Calculations on tetragonal Ag1 Al1 Co1 (I4mm) (-0.8% uniaxial strain parallel to [001]) with PET-OMAD-S (machine-learned potential) yield a volume of 13.3 Å³/atom. With DFT (LDA), we obtain for tetragonal Cs1 F2 Tl1 (P4/mmm) a volume of 22.3 Å³/atom. Calculations on rhombohedral Ag2 P1 Se1 (R-3m) with PET-OMAD-S (machine-learned potential) (remark: doubtful: it relaxed to a cell whose proportions differ from the given one's by over 8%) yield a volume of 18.3 Å³/atom. Calculations on γ-GaSe (R3m) (biaxial ε_∥ = +1.2%, (0001) plane) with DFT (LDA) yield a volume of 23.8 Å³/atom. In the lab, unstrained GaSe (P63/mmc) shows a volume of 24.24 Å³/atom (diffraction). With DFT-PBEsol, we obtain for monoclinic Pd5 Si6 (C2/c) (pressurized to 6 GPa) a volume of 13.9 Å³/atom. Calculations on monoclinic Al2 Ga4 N3 P1 Sb2 (Pm) (+2.4% uniaxial strain parallel to [001]) with MACE-MPA-0 (machine-learned potential) yield a volume of 19.5 Å³/atom. With DFT-PBE, we obtain for cubic diamond (C) (biaxial ε_∥ = -1%, (001) plane) a volume of 5.6 Å³/atom. Experimentally, unstrained C (Fd-3m) has a volume of 5.67 Å³/atom (303 K, diffraction). With DFT-r2SCAN, we obtain for rock-salt PbTe (Fm-3m) a volume of 34.7 Å³/atom. In experiments on it, the volume is 33.73 Å³/atom (diffraction). Calculations on rhombohedral Ga3 O6 Sc1 (R3) (+1.5% uniaxial strain parallel to [11-20]) with GFN1-xTB (tight binding) yield a volume of 10.1 Å³/atom. With PBE+U, we obtain for K2Ti4Mn2O13 (C2/m) a volume of 12.9 Å³/atom. Calculations on hexagonal C2 Nb1 V1 (P-6m2) (biaxial ε_∥ = -3%, (0001) plane) with MACE-MPA-0 (machine-learned potential) yield a volume of 10.2 Å³/atom. With DFT-PBE, we obtain for monoclinic Li1 Na1 O2 V1 (Cm) (-0.75% uniaxial strain parallel to [010]) a volume of 12.4 Å³/atom. With DFT-PBEsol, we obtain for tetragonal ordered Hf0.75Zr0.25O2 (I-42m) (-2% uniaxial strain parallel to [001]) a volume of 10.7 Å³/atom. With DFT-PBE, we obtain for monoclinic Co1 Ge1 Pt1 Si1 (Pm) a volume of 14.3 Å³/atom. Calculations on monoclinic Ga2O3 with GFN1-xTB (tight binding) yield a volume of 11.2 Å³/atom. Experimentally, it has a volume of 10.44 Å³/atom (273 K, diffraction). Calculations on hexagonal Bi1 Mn1 (P6_3/mmc) (biaxial ε_∥ = -1.5%, (11-20) plane) with DFT (LDA) yield a volume of 20.0 Å³/atom. Calculations on cubic Fe1 S3 Y1 (Pm-3m) with DFT-PBEsol yield a volume of 17.8 Å³/atom. With EAM (force field), we obtain for orthorhombic Ta1 W1 (Cmmm) a volume of 16.8 Å³/atom. With PBE+U, we obtain for KMn2Se2O10 (C2/m) a volume of 15.4 Å³/atom. With DFT-PBE, we obtain for vacancy-ordered double perovskite Cs2WCl6 a volume of 32.6 Å³/atom. In the lab, it shows a volume of 29.87 Å³/atom (293 K, diffraction). With PBE+D3(BJ), we obtain for trigonal S4 Se2 Sn3 (P-3m1) (biaxial ε_∥ = +0.75%, (0001) plane) a volume of 23.6 Å³/atom. Calculations on monoclinic N7 Sc6 Y1 (C2/m) (biaxial ε_∥ = +1%, (010) plane) with MACE-MPA-0+D3(BJ) (machine-learned potential) yield a volume of 11.9 Å³/atom. Calculations on ZrSnPt2S8 (C2/m) with GFN1-xTB (tight binding) yield a volume of 19.6 Å³/atom. With DFT-PBEsol, we obtain for tetragonal Mo1 O5 W1 (I4mm) a volume of 17.6 Å³/atom.